{"formula": "MgNb2O6", "sg": "P-421m", "xc": "DFT-PBEsol", "remark": "doubtful: it includes the strain energy of another functional's geometry", "formation energy from the elements [eV/atom]": -2.78, "measured": "MgNb2O6 (Pbcn): formation enthalpy -2576 kJ/mol (powder, DSC heat of reaction of MgO with Nb2O5)"}